Relaxed structures from a DFT study of interstitial P in CeO2 (Fm-3m)

They can include metastable forms and reference structures, such as a clean host or a free molecule. Learned potentials proposed many of the starting structures, and made any amorphous part.

A periodic cell (Ce39O78P, charge +1), relaxed in r2SCAN:
118
Lattice="-8.1565 5.4377 8.1565 -8.1565 -8.1565 5.4377 8.1565 5.4377 8.1565" pbc="T T T"
O -1.357 -1.359 1.36
Ce -2.71 -0.02 2.703
O -3.969 1.294 4
O -4.079 -4.073 4.074
O -4.066 -1.368 4.083
O -1.336 -1.388 4.084
O -1.217 1.292 4.061
O 1.429 1.36 4.066
Ce -2.716 -2.708 5.44
Ce 0.094 -0.062 5.437
Ce -5.387 0.046 5.439
Ce -2.391 2.539 5.439
Ce 2.742 2.731 5.419
P -4.907 3.265 5.44
Ce -5.423 -5.377 5.461
O -4.157 4.004 6.657
O -6.776 -6.782 6.796
O -6.783 -4.052 6.793
O -4.075 -4.066 6.799
O -4.069 -1.367 6.793
O -1.34 -1.377 6.79
O -6.781 -1.322 6.794
O -1.219 1.297 6.82
O -6.776 1.391 6.848
O 1.429 1.364 6.79
O -1.347 4.059 6.81
O 1.364 4.08 6.786
O 4.078 4.085 6.788
O -3.975 1.299 6.891
O -6.869 4.199 6.88
Ce -8.107 -5.425 8.121
Ce -8.157 0.009 8.145
Ce -5.431 -2.692 8.159
Ce -2.717 -0.017 8.176
Ce 0.045 2.748 8.187
Ce -5.506 2.665 8.318
O -4.081 4.088 9.44
O -9.502 -4.105 9.496
O -6.795 -4.072 9.507
O -4.08 -4.063 9.507
O -9.532 -1.37 9.503
O -6.812 -1.358 9.513
O -4.099 -1.348 9.52
O -1.386 -1.329 9.527
O -6.821 1.346 9.549
O -9.522 1.356 9.511
O -1.383 1.414 9.525
O 1.357 1.432 9.515
O -1.361 4.116 9.524
O 1.366 4.11 9.518
O 4.083 4.084 9.502
O -4.12 1.375 9.59
O -6.796 4.059 9.571
Ce -8.145 -2.713 10.861
Ce -2.721 -2.702 10.873
Ce -10.881 0.019 10.86
Ce -5.444 -0.017 10.908
Ce -0.069 0.106 10.88
Ce -8.176 2.718 10.899
Ce 2.725 2.749 10.882
Ce -2.722 2.754 10.882
Ce -5.415 5.462 10.869
Ce 0 5.456 10.885
O -9.537 -1.37 12.221
O -6.813 -1.364 12.218
O -4.091 -1.352 12.225
O -12.266 -1.338 12.243
O -1.393 -1.318 12.238
O -9.526 1.345 12.223
O -6.801 1.361 12.231
O -1.373 1.408 12.238
O 1.355 1.444 12.239
O -6.764 4.07 12.249
O -4.061 4.096 12.198
O -1.346 4.109 12.238
O 1.378 4.138 12.24
O -4.04 6.81 12.228
O -1.327 6.829 12.231
O 1.382 6.837 12.183
O 1.286 -1.206 12.251
O -4.076 1.369 12.289
Ce -10.849 -2.68 13.606
Ce -5.429 -2.736 13.561
Ce -0.027 -2.696 13.606
Ce -8.176 0.008 13.564
Ce -2.71 0.014 13.6
Ce -5.412 2.722 13.592
Ce 0.024 2.767 13.591
Ce -2.689 5.47 13.582
Ce 0.033 8.22 13.593
O -9.521 -1.351 14.935
O -6.814 -1.363 14.909
O -4.109 -1.354 14.903
O -6.793 1.332 14.9
O -9.515 1.354 14.941
O -1.347 1.394 14.947
O -4.038 4.09 14.929
O -4.036 6.812 14.94
O -1.326 6.823 14.943
O -1.376 9.539 14.947
O -12.214 -1.347 14.951
O -1.362 -1.33 14.954
O -4.075 1.363 15.036
O -6.749 4.065 14.951
O -1.346 4.098 14.958
Ce -5.502 -0.058 16.155
Ce -10.862 0.019 16.319
Ce -8.18 2.73 16.297
Ce -2.684 2.753 16.288
Ce -5.412 5.496 16.277
Ce -2.702 8.168 16.302
O -6.865 1.477 17.591
O -4.104 4.097 17.643
O -9.533 1.381 17.676
O -6.867 4.231 17.65
O -4.075 6.808 17.664
O -4.157 1.285 17.817
Ce -5.625 3.061 19.026

A periodic cell (Ce39O78P, charge +3), relaxed in r2SCAN:
118
Lattice="-8.1565 5.4377 8.1565 -8.1565 -8.1565 5.4377 8.1565 5.4377 8.1565" pbc="T T T"
O -1.421 -1.442 1.379
Ce -2.76 -0.058 2.772
O -1.349 1.404 3.964
O -3.955 -4.032 4.084
O -4.045 -1.349 4.079
O -1.323 -1.334 4.076
O -4.064 1.333 4.083
O 1.39 1.402 4.071
Ce -5.433 -0.023 5.446
Ce 0.038 0.013 5.439
Ce -5.155 -5.258 5.454
Ce -2.624 -2.67 5.454
Ce -2.715 2.711 5.454
Ce 2.758 2.72 5.474
P -7.866 -6.035 5.707
O -1.34 1.366 6.736
O -6.762 4.004 6.735
O -6.791 -6.58 6.781
O -3.96 -4.026 6.809
O -6.776 -1.332 6.805
O -4.039 -1.335 6.796
O -1.311 -1.345 6.769
O -6.776 1.345 6.795
O -4.059 1.37 6.798
O 1.376 1.355 6.785
O -4.056 4.084 6.79
O -1.355 4.091 6.842
O 1.374 4.085 6.836
O 4.079 4.061 6.821
O -6.668 -3.951 6.905
Ce -2.701 0.004 8.129
Ce 0.013 2.732 8.14
Ce -5.401 -2.655 8.185
Ce -8.146 -0.016 8.153
Ce -5.376 2.665 8.164
Ce -2.706 5.438 8.176
Ce 2.733 5.42 8.165
Ce -8.123 -5.255 8.416
O -1.338 -1.351 9.435
O -4.055 -4.085 9.524
O -9.505 -1.352 9.53
O -6.783 -1.332 9.539
O -4.058 -1.337 9.52
O -9.524 1.334 9.526
O 1.325 1.338 9.487
O -6.792 1.374 9.524
O -4.071 1.372 9.502
O -1.371 1.366 9.482
O 4.057 4.047 9.537
O -6.793 4.067 9.523
O -4.082 4.109 9.527
O -1.363 4.081 9.525
O 1.354 4.061 9.529
O -9.499 -4.032 9.62
O -6.778 -4.022 9.618
Ce -2.742 -2.715 10.843
Ce -0.079 0.036 10.786
Ce -10.843 -0.017 10.856
Ce -5.448 0.01 10.871
Ce -8.134 2.663 10.932
Ce -2.705 2.744 10.87
Ce 2.707 2.712 10.874
Ce -5.378 5.436 10.926
Ce 0.02 5.392 10.874
Ce -8.151 -2.658 10.954
O -1.518 -1.36 12.067
O -12.342 -1.327 12.228
O -4.154 -1.346 12.242
O 1.487 1.335 12.198
O -9.453 1.365 12.248
O -4.073 1.375 12.215
O -1.366 1.383 12.2
O -4.069 4.088 12.227
O -1.337 4.058 12.245
O -4.053 6.779 12.248
O -1.335 6.765 12.229
O 1.379 6.754 12.219
O -9.565 -1.345 12.26
O -6.83 -1.345 12.261
O -6.772 1.371 12.25
O 1.376 4.034 12.251
O -6.763 4.104 12.254
O 0.985 -1.348 12.61
Ce -2.786 0.036 13.5
Ce 0.03 8.047 13.514
Ce -8.131 0.001 13.63
Ce -5.427 2.722 13.615
Ce 0.043 2.654 13.621
Ce -2.685 5.393 13.604
O -0.963 -1.344 14.566
O -4.078 1.342 14.917
O -1.404 9.351 14.901
O -9.478 -1.367 14.968
O -6.713 -1.373 14.961
O -3.894 -1.381 14.954
O -12.211 -1.316 14.969
O -9.457 1.363 14.969
O -6.768 1.352 14.96
O -1.331 4.021 14.951
O -6.778 4.076 15.009
O -4.064 4.063 14.956
O -1.356 6.718 14.952
O -4.083 6.765 14.974
O -1.374 1.336 15.064
Ce -0.074 10.313 16.235
Ce -10.82 -0.003 16.344
Ce -5.397 -0.023 16.295
Ce -8.128 2.695 16.327
Ce -2.7 2.721 16.299
Ce -5.446 5.409 16.331
Ce -2.795 8.049 16.321
O -6.744 1.319 17.647
O -9.474 1.341 17.668
O -4.054 1.333 17.668
O -4.065 4.031 17.667
O -4.103 6.744 17.684
O -6.783 4.052 17.838
Ce -5.369 2.649 18.977

A periodic cell (Ce39O78P, charge +5), relaxed in r2SCAN:
118
Lattice="-8.1565 5.4377 8.1565 -8.1565 -8.1565 5.4377 8.1565 5.4377 8.1565" pbc="T T T"
Ce -2.768 0.034 2.748
O -4.042 -3.89 4.031
O -4.083 -1.28 4.068
O -1.357 -1.33 4.097
O 1.397 1.35 4.149
O -4.068 1.384 4.081
O -1.345 1.406 4.068
Ce -5.323 -4.973 5.317
Ce -5.451 -0.004 5.428
Ce -2.72 2.718 5.431
Ce -2.655 -2.622 5.467
Ce -0.016 0.042 5.487
Ce 2.692 2.779 5.47
O -6.754 -3.971 6.743
O -4.011 -4.112 6.791
O -4.084 -1.368 6.796
O -6.816 -1.33 6.806
O -1.35 -1.316 6.8
O -6.757 1.33 6.829
O -4.068 1.378 6.785
O -1.362 1.376 6.781
O 1.356 1.385 6.808
O -4.128 4.122 6.85
O -1.392 4.087 6.778
O 1.317 4.11 6.777
O 3.987 4.095 6.788
O -6.929 -6.649 6.878
Ce 7.69 5.328 8.045
Ce -2.741 0.018 8.145
Ce -5.389 2.654 8.114
Ce 0.002 2.752 8.132
Ce -2.647 5.396 8.11
Ce -8.241 -5.331 8.232
Ce -5.473 -2.65 8.172
Ce -8.154 0.032 8.178
O -6.448 4.633 9.18
O -9.53 -4.049 9.53
O -6.831 -4.031 9.494
O -4.091 -4.046 9.506
O -9.52 -1.35 9.522
O -6.804 -1.255 9.527
O -4.121 -1.344 9.512
O -1.403 -1.307 9.484
O -4.101 1.333 9.494
O -1.387 1.393 9.498
O 1.313 1.401 9.484
O -9.469 4.02 9.525
O -1.315 4.112 9.488
O 1.377 4.118 9.5
O 4.101 4.094 9.497
O -9.545 1.341 9.572
O -6.818 1.593 9.554
O -4.001 4.009 9.676
Ce -2.818 -2.675 10.818
Ce -0.097 0.107 10.768
Ce 2.702 2.813 10.792
Ce -8.153 -2.663 10.884
Ce -10.874 -0.019 10.866
Ce -5.446 0.049 10.906
Ce -2.719 2.73 10.878
Ce -0.023 5.447 10.888
Ce -8.245 2.634 10.981
Ce -5.317 5.337 11.345
O -6.771 -1.331 12.243
O -4.049 -1.327 12.232
O -1.308 -1.344 12.169
O -12.139 -1.218 12.171
O 1.352 1.311 12.163
O -1.38 1.385 12.228
O -6.792 4.034 12.234
O -1.358 4.123 12.247
O 1.347 4.052 12.222
O -4.008 6.816 12.191
O 1.371 6.781 12.245
O -9.464 -1.374 12.263
O -6.843 1.346 12.277
O -9.528 1.372 12.288
O -4.117 1.373 12.26
O -1.322 6.849 12.271
O -4.035 4.05 12.419
O -14.581 -1.732 12.768
Ce -5.461 -2.68 13.581
Ce -8.174 0.003 13.627
Ce -2.762 0.045 13.604
Ce -0.03 2.767 13.596
Ce 0.035 8.143 13.605
Ce -5.451 2.656 13.703
Ce -2.641 5.456 13.683
P -14.199 -2.111 14.197
O -12.782 -1.712 14.605
O -1.472 -1.387 14.909
O -4.087 6.803 14.935
O 1.21 9.432 14.898
O -1.553 9.483 14.921
O -9.743 -1.328 14.981
O -6.907 -1.347 14.967
O -4.153 -1.34 14.957
O -9.477 1.411 15.01
O -6.794 1.36 14.981
O -4.077 1.362 14.979
O -1.351 1.366 14.974
O -6.799 4.089 15.024
O -4.074 4.093 15.019
O -1.351 4.093 14.967
O -1.348 6.799 15.013
Ce -5.46 -0.019 16.325
Ce -2.729 2.751 16.327
Ce -5.449 5.446 16.33
Ce -2.806 8.091 16.323
Ce -10.771 0.109 16.404
Ce -8.15 2.744 16.353
O -9.511 1.413 17.697
O -6.768 1.374 17.652
O -4.071 1.354 17.699
O -4.103 4.051 17.663
O -4.127 6.792 17.653
O -6.825 4.101 17.879
Ce -5.384 2.666 18.962

A periodic cell (Ce39O78P, atomic moments summing to 0.9 μB), relaxed in r2SCAN:
118
Lattice="-8.1565 5.4377 8.1565 -8.1565 -8.1565 5.4377 8.1565 5.4377 8.1565" pbc="T T T"
O -1.355 -1.361 1.353
Ce -2.708 -0.023 2.696
O -3.971 1.291 3.99
O -1.214 1.285 4.05
O -4.076 -4.071 4.07
O -4.064 -1.37 4.076
O -1.336 -1.391 4.078
O 1.431 1.357 4.061
Ce -2.713 -2.713 5.432
Ce 0.098 -0.066 5.43
Ce -5.388 0.042 5.431
Ce -2.385 2.539 5.431
Ce 2.745 2.726 5.411
P -4.905 3.259 5.432
Ce -5.42 -5.382 5.455
O -4.156 3.999 6.649
O -6.776 -6.787 6.788
O -6.779 -4.054 6.787
O -4.071 -4.066 6.793
O -4.065 -1.37 6.785
O -1.339 -1.381 6.784
O -6.774 -1.327 6.785
O -1.214 1.288 6.815
O -6.778 1.383 6.837
O 1.431 1.361 6.781
O -1.337 4.053 6.803
O 1.371 4.076 6.78
O 4.082 4.082 6.782
O -3.975 1.294 6.88
O -6.868 4.192 6.874
Ce -8.105 -5.427 8.113
Ce -8.156 0.003 8.139
Ce -5.428 -2.696 8.152
Ce -2.714 -0.021 8.169
Ce 0.049 2.745 8.18
Ce -5.503 2.662 8.312
O -4.081 4.083 9.439
O -9.49 -4.111 9.486
O -6.787 -4.076 9.5
O -4.076 -4.066 9.502
O -9.524 -1.368 9.501
O -6.804 -1.362 9.505
O -4.094 -1.353 9.511
O -1.384 -1.334 9.519
O -6.82 1.341 9.544
O -9.519 1.358 9.504
O -1.38 1.406 9.515
O 1.36 1.428 9.509
O -1.349 4.107 9.521
O 1.373 4.106 9.511
O 4.087 4.082 9.496
O -4.113 1.366 9.582
O -6.799 4.058 9.565
Ce -8.144 -2.713 10.854
Ce -2.718 -2.705 10.866
Ce -10.875 0.013 10.855
Ce -5.442 -0.02 10.901
Ce -0.068 0.101 10.871
Ce -8.174 2.713 10.894
Ce 2.729 2.747 10.875
Ce -2.719 2.751 10.874
Ce -5.412 5.459 10.863
Ce 0.002 5.451 10.878
O -9.524 -1.366 12.215
O -6.805 -1.368 12.212
O -4.087 -1.357 12.217
O -12.267 -1.335 12.239
O -1.391 -1.324 12.229
O 1.284 -1.209 12.247
O -9.523 1.345 12.219
O -6.797 1.358 12.225
O -1.369 1.403 12.227
O 1.358 1.44 12.229
O -6.762 4.067 12.243
O -4.057 4.092 12.192
O -1.342 4.105 12.23
O 1.382 4.134 12.233
O -4.038 6.808 12.224
O -1.323 6.825 12.227
O 1.382 6.829 12.177
O -4.073 1.364 12.28
Ce -10.844 -2.682 13.599
Ce -5.427 -2.738 13.554
Ce -0.024 -2.698 13.6
Ce -8.174 0.004 13.556
Ce -2.707 0.012 13.592
Ce -5.41 2.719 13.585
Ce 0.025 2.762 13.584
Ce -2.688 5.464 13.576
Ce 0.035 8.212 13.586
O -9.514 -1.35 14.935
O -6.812 -1.369 14.901
O -4.104 -1.359 14.895
O -1.362 -1.337 14.946
O -6.793 1.329 14.895
O -9.513 1.353 14.935
O -1.339 1.383 14.931
O -6.751 4.061 14.945
O -4.043 4.09 14.917
O -1.337 4.096 14.948
O -4.034 6.811 14.936
O -1.325 6.821 14.938
O -1.373 9.536 14.941
O -12.216 -1.344 14.951
O -4.077 1.354 15.023
Ce -5.501 -0.061 16.146
Ce -10.859 0.012 16.311
Ce -8.178 2.727 16.289
Ce -2.681 2.752 16.28
Ce -5.407 5.49 16.269
Ce -2.7 8.163 16.297
O -6.864 1.469 17.584
O -4.104 4.101 17.636
O -6.87 4.228 17.639
O -9.53 1.378 17.67
O -4.075 6.81 17.659
O -4.157 1.281 17.809
Ce -5.621 3.056 19.019

A periodic cell (Ce39O78P, charge +2, atomic moments summing to 0.9 μB), relaxed in r2SCAN:
118
Lattice="-8.1565 5.4377 8.1565 -8.1565 -8.1565 5.4377 8.1565 5.4377 8.1565" pbc="T T T"
O -1.356 -1.354 1.363
Ce -2.708 -0.022 2.707
O -3.967 1.324 4.039
O -4.073 -4.075 4.077
O -4.065 -1.357 4.085
O -1.336 -1.389 4.086
O -1.212 1.288 4.06
O 1.431 1.357 4.063
Ce -2.711 -2.708 5.443
Ce 0.103 -0.072 5.437
Ce -5.396 0.028 5.441
Ce -2.353 2.533 5.441
Ce 2.744 2.729 5.418
P -4.951 3.248 5.44
Ce -5.421 -5.371 5.468
O -4.188 3.973 6.629
O -6.774 -6.787 6.792
O -6.779 -4.057 6.795
O -4.072 -4.059 6.802
O -4.067 -1.353 6.797
O -1.335 -1.381 6.798
O -6.777 -1.328 6.794
O -1.214 1.29 6.821
O 1.431 1.36 6.788
O -1.361 4.051 6.812
O 1.361 4.078 6.788
O 4.085 4.083 6.791
O -6.828 4.191 6.846
O -3.972 1.33 6.857
O -6.782 1.379 6.855
Ce -8.101 -5.429 8.117
Ce -8.154 0.005 8.149
Ce 2.73 5.415 8.125
Ce -5.429 -2.693 8.164
Ce -2.717 -0.019 8.175
Ce 0.052 2.745 8.193
Ce -5.508 2.656 8.323
O -4.078 4.09 9.428
O -9.517 -4.113 9.495
O -6.799 -4.074 9.509
O -4.074 -4.063 9.511
O -9.531 -1.374 9.503
O -6.809 -1.361 9.516
O -4.093 -1.348 9.522
O -1.388 -1.329 9.525
O -9.521 1.355 9.514
O -1.387 1.413 9.522
O 1.358 1.43 9.516
O -1.357 4.118 9.524
O 1.371 4.105 9.52
O 4.09 4.079 9.508
O -6.82 1.343 9.559
O -4.117 1.37 9.579
O -6.799 4.057 9.557
Ce -8.141 -2.711 10.863
Ce -2.719 -2.702 10.877
Ce -10.873 0.021 10.862
Ce -5.442 -0.02 10.912
Ce -0.077 0.11 10.88
Ce -8.174 2.716 10.901
Ce 2.728 2.744 10.883
Ce -2.722 2.753 10.883
Ce -5.414 5.462 10.869
Ce 0.003 5.451 10.887
O -9.536 -1.373 12.225
O -6.812 -1.368 12.216
O -4.088 -1.355 12.232
O -12.267 -1.349 12.246
O -1.39 -1.325 12.241
O -9.524 1.343 12.225
O -6.798 1.359 12.242
O -1.374 1.405 12.237
O 1.356 1.441 12.239
O -6.761 4.066 12.246
O -4.06 4.093 12.194
O -1.344 4.106 12.237
O 1.383 4.132 12.245
O -4.04 6.809 12.226
O -1.329 6.83 12.235
O 1.375 6.824 12.182
O 1.283 -1.202 12.255
O -4.073 1.366 12.29
Ce -10.839 -2.673 13.621
Ce -0.022 -2.701 13.605
Ce -8.172 0.008 13.567
Ce -2.707 0.008 13.602
Ce -5.409 2.717 13.592
Ce 0.027 2.762 13.59
Ce -2.69 5.468 13.578
Ce 0.018 8.203 13.596
O -9.522 -1.353 14.936
O -6.812 -1.367 14.905
O -4.103 -1.363 14.92
O -6.795 1.329 14.92
O -9.511 1.357 14.947
O -1.343 1.392 14.947
O -4.032 4.086 14.926
O -4.036 6.81 14.939
O -1.327 6.82 14.942
O -12.208 -1.344 14.951
O -1.358 -1.337 14.954
O -4.069 1.359 15.046
O -6.745 4.056 14.952
O -1.345 4.093 14.96
O -1.357 9.534 14.951
Ce -5.503 -0.068 16.154
Ce -10.861 0.021 16.321
Ce -8.176 2.726 16.303
Ce -2.674 2.758 16.273
Ce -5.408 5.498 16.268
Ce -2.702 8.165 16.306
O -6.824 1.471 17.632
O -4.104 4.082 17.64
O -6.871 4.235 17.646
O -9.514 1.379 17.679
O -4.072 6.799 17.665
O -4.187 1.251 17.845
Ce -5.624 3.108 19.026

A periodic cell (Ce39O78P, charge +4, atomic moments summing to 0.9 μB), relaxed in r2SCAN:
118
Lattice="-8.1565 5.4377 8.1565 -8.1565 -8.1565 5.4377 8.1565 5.4377 8.1565" pbc="T T T"
Ce -2.771 0.027 2.751
O -4.042 -3.898 4.029
O -4.088 -1.29 4.071
O -1.365 -1.343 4.101
O -4.076 1.378 4.079
O -1.361 1.388 4.08
O 1.394 1.349 4.161
Ce -5.327 -4.981 5.321
Ce -5.451 -0.012 5.427
Ce -2.717 2.71 5.427
Ce -2.661 -2.633 5.468
Ce -0.021 0.037 5.485
Ce 2.693 2.771 5.472
O -6.757 -3.979 6.747
O -4.009 -4.117 6.798
O -4.084 -1.371 6.797
O -6.818 -1.333 6.806
O -1.352 -1.326 6.803
O -6.76 1.323 6.826
O -4.067 1.369 6.783
O -1.362 1.37 6.789
O 1.355 1.378 6.816
O -4.123 4.114 6.845
O -1.389 4.077 6.784
O 1.317 4.101 6.784
O 3.988 4.093 6.79
O -6.928 -6.676 6.882
Ce 7.689 5.328 8.049
Ce -2.742 0.01 8.143
Ce -5.386 2.643 8.109
Ce 0.002 2.744 8.134
Ce -2.645 5.384 8.108
Ce -8.24 -5.339 8.228
Ce -5.472 -2.657 8.172
Ce -8.155 0.027 8.179
O -6.44 4.616 9.169
O -9.54 -4.049 9.539
O -6.818 -4.024 9.504
O -4.088 -4.049 9.51
O -9.519 -1.355 9.522
O -6.807 -1.257 9.527
O -4.12 -1.349 9.515
O -1.4 -1.313 9.48
O -4.103 1.324 9.493
O -1.389 1.387 9.5
O 1.312 1.393 9.486
O -9.477 4.011 9.533
O -1.312 4.107 9.49
O 1.376 4.112 9.502
O 4.095 4.087 9.5
O -9.548 1.335 9.569
O -6.818 1.591 9.552
O -3.991 3.998 9.655
Ce -2.813 -2.68 10.819
Ce -0.1 0.103 10.772
Ce 2.698 2.806 10.796
Ce -8.152 -2.676 10.881
Ce -10.874 -0.027 10.866
Ce -5.451 0.041 10.904
Ce -2.723 2.728 10.878
Ce -0.023 5.441 10.889
Ce -8.249 2.63 10.984
Ce -5.327 5.336 11.344
O -6.775 -1.341 12.244
O -4.057 -1.334 12.229
O -1.317 -1.34 12.164
O -12.137 -1.231 12.166
O 1.346 1.307 12.161
O -1.385 1.383 12.224
O -6.805 4.023 12.245
O -1.358 4.119 12.245
O 1.344 4.052 12.222
O -4.005 6.818 12.201
O 1.369 6.777 12.244
O -9.463 -1.384 12.262
O -6.845 1.334 12.277
O -9.53 1.36 12.29
O -4.122 1.366 12.255
O -1.321 6.84 12.271
O -4.034 4.038 12.415
O -14.58 -1.739 12.765
Ce -5.462 -2.688 13.58
Ce -8.178 -0.004 13.627
Ce -2.766 0.039 13.603
Ce -0.03 2.76 13.6
Ce 0.032 8.139 13.603
Ce -5.454 2.655 13.698
Ce -2.65 5.448 13.681
P -14.196 -2.126 14.191
O -12.781 -1.721 14.6
O -1.485 -1.39 14.909
O -4.087 6.797 14.943
O 1.226 9.42 14.882
O -1.55 9.474 14.916
O -6.911 -1.352 14.967
O -9.75 -1.335 14.982
O -4.163 -1.347 14.956
O -9.476 1.402 15.011
O -6.797 1.353 14.976
O -4.084 1.358 14.977
O -1.364 1.374 14.96
O -6.802 4.081 15.031
O -4.079 4.087 15.017
O -1.352 4.094 14.968
O -1.348 6.793 15.011
Ce -5.46 -0.024 16.323
Ce -2.726 2.742 16.324
Ce -5.453 5.438 16.33
Ce -2.807 8.089 16.324
Ce -10.777 0.102 16.411
Ce -8.149 2.739 16.35
O -6.77 1.37 17.645
O -4.075 1.345 17.693
O -9.509 1.409 17.692
O -4.103 4.044 17.66
O -4.129 6.784 17.655
O -6.824 4.094 17.885
Ce -5.381 2.655 18.959

A periodic cell (Ce20O40P, charge +5), relaxed in HSE06:
61
Lattice="-2.7188 5.4377 8.1565 8.1565 5.4377 2.7188 -8.1565 5.4377 -2.7188" pbc="T T T"
O -6.44 4.689 -1.69
O -6.888 7.044 -1.329
O -4.006 3.962 -1.198
Ce -2.732 2.729 -0.009
Ce -0.087 5.499 0.027
Ce -2.725 8.172 0.123
Ce -5.332 5.262 0.461
O 1.381 4.357 1.295
O -4.053 6.778 1.313
O -1.303 9.435 1.344
O 4.065 3.989 1.368
O -1.342 4.053 1.375
O -6.77 6.711 1.399
O 1.343 7.136 1.391
O -4.051 9.521 1.363
O -4.023 4.037 1.542
O -1.369 6.754 1.521
Ce 7.738 5.344 2.609
Ce 2.735 5.5 2.74
Ce -5.47 8.167 2.696
Ce -2.746 10.909 2.717
Ce -0.095 2.808 2.764
Ce -2.683 5.418 2.838
Ce -0.081 8.04 2.871
O 6.71 6.73 4.029
O -4.108 6.824 4.012
O -9.652 9.386 4.02
O 1.344 9.412 4.031
O -1.423 9.569 4.045
O -1.337 12.313 4.05
O 1.351 4.008 4.074
O -1.334 4.122 4.073
O 1.313 6.684 4.077
O 4.028 6.795 4.09
O -4.134 9.512 4.061
O -6.838 9.576 4.121
O -4.017 12.179 4.131
O -1.375 6.827 4.325
Ce -2.819 8.28 5.346
Ce 0.078 5.352 5.413
Ce -5.386 10.83 5.409
Ce -0.073 10.959 5.362
Ce 2.741 8.055 5.527
Ce -2.742 13.596 5.472
P -8.725 11.526 6.043
O -7.312 11.898 6.48
O -4.004 6.827 6.718
O 1.493 6.896 6.748
O -1.376 9.444 6.722
O 1.368 9.7 6.73
O -4.053 9.573 6.759
O -1.427 12.137 6.807
O 1.318 12.333 6.768
O 4.096 9.527 6.886
O -4.304 12.256 6.9
O -0.942 6.425 7.321
Ce 0.063 8.668 8.06
Ce 2.729 10.961 8.066
Ce 0.019 13.527 8.114
O 3.927 9.53 9.532
O 1.367 12.146 9.47

A periodic cell (Ce20O40P, charge +4, net moment 1 μB), relaxed in HSE06 with forces of up to 0.12 eV/Å left:
61
Lattice="-2.7188 5.4377 8.1565 8.1565 5.4377 2.7188 -8.1565 5.4377 -2.7188" pbc="T T T"
O -6.425 4.7 -1.695
O -6.885 7.053 -1.327
O -3.993 3.992 -1.205
Ce -2.73 2.729 -0.012
Ce -0.081 5.494 0.019
Ce -2.754 8.139 0.086
Ce -5.344 5.261 0.469
O 1.369 4.354 1.301
O -1.35 4.035 1.378
O -6.802 6.716 1.388
O -4.117 6.719 1.412
O 1.347 7.153 1.39
O -1.262 9.465 1.382
O -4.139 9.581 1.416
O -4.027 4.023 1.53
O -1.341 6.699 1.553
Ce 7.741 5.321 2.618
Ce 2.728 5.513 2.74
Ce -5.474 8.174 2.7
Ce -2.752 10.895 2.705
Ce -0.112 2.803 2.761
Ce -2.695 5.409 2.839
Ce -0.1 8.035 2.865
O 6.708 6.729 4.034
O -4.098 6.827 4.049
O -9.619 9.376 4.017
O 1.333 9.406 4.025
O 1.316 4.004 4.071
O -1.347 4.115 4.079
O 1.31 6.68 4.083
O 4.027 6.81 4.068
O -4.125 9.502 4.083
O -6.828 9.582 4.117
O -1.43 9.559 4.06
O -4.022 12.176 4.092
O -1.351 12.308 4.054
O -1.375 6.817 4.343
Ce 0.071 5.344 5.416
Ce -2.817 8.266 5.363
Ce -5.362 10.825 5.41
Ce -0.078 10.962 5.357
Ce 2.739 8.052 5.522
Ce -2.74 13.583 5.473
P -8.719 11.54 6.044
O -7.307 11.921 6.486
O -4.007 6.821 6.736
O -1.379 9.452 6.726
O 1.368 9.707 6.711
O 1.493 6.907 6.758
O -4.051 9.541 6.776
O -1.389 12.136 6.812
O -4.188 12.187 6.804
O 1.331 12.338 6.764
O 4.087 9.512 6.864
O -0.941 6.434 7.323
Ce 0.067 8.688 8.053
Ce 2.733 10.962 8.071
Ce 0.028 13.532 8.112
O 1.324 9.529 9.47
O 3.974 9.553 9.475
O 1.375 12.188 9.466

A periodic cell (Ce20O40P, charge +3), relaxed in HSE06 with forces of up to 0.21 eV/Å left:
61
Lattice="-2.7188 5.4377 8.1565 8.1565 5.4377 2.7188 -8.1565 5.4377 -2.7188" pbc="T T T"
O -6.789 7.051 -1.366
O -4.093 4.087 -1.332
O -4.086 6.807 -1.335
Ce -2.769 2.764 -0.084
Ce 0.043 5.35 0.047
Ce -5.425 5.392 0.068
Ce -2.757 8.014 0.055
P 0.295 2.119 0.257
O -0.951 1.353 0.95
O -4.113 4.056 1.331
O -4.092 6.73 1.344
O -6.806 6.819 1.363
O 1.335 6.84 1.35
O 4.034 6.823 1.375
O -1.414 9.388 1.388
O -4.104 9.466 1.386
O 1.352 9.5 1.402
O -1.395 4.036 1.475
O 1.482 4.236 1.485
O -1.351 6.72 1.463
Ce -2.693 5.39 2.736
Ce 2.776 5.474 2.731
Ce -5.422 8.128 2.738
Ce 0.027 8.074 2.811
Ce -2.786 10.771 2.758
Ce 0.017 2.88 2.982
O -4.012 6.809 4
O -1.395 12.243 3.95
O 1.467 6.789 4.102
O 4.287 6.785 4.098
O -9.476 9.389 4.078
O -6.772 9.537 4.127
O -4.072 9.501 4.08
O -1.398 9.508 4.069
O 1.356 9.502 4.1
O -4.126 12.178 4.101
O -1.309 4.092 4.177
O 1.351 4.113 4.192
O -1.269 6.797 4.294
Ce -2.77 8.194 5.385
Ce 2.783 8.163 5.432
Ce -0.003 10.846 5.431
Ce -2.739 13.459 5.398
Ce 0.091 5.417 5.507
Ce -5.456 10.874 5.484
O -4.222 6.845 6.606
O -1.357 12.152 6.748
O 1.263 6.857 6.815
O -4.102 9.539 6.774
O -1.209 9.49 6.765
O 4.155 9.468 6.768
O 1.484 9.565 6.794
O 1.39 12.248 6.806
O -4.076 12.163 6.862
O -1.721 6.768 7.184
Ce 2.797 10.936 8.117
Ce -2.771 15.721 8.116
Ce 0.287 8.36 8.187
Ce 0.035 13.517 8.16
O 4.088 9.354 9.476
O 1.467 9.551 9.522
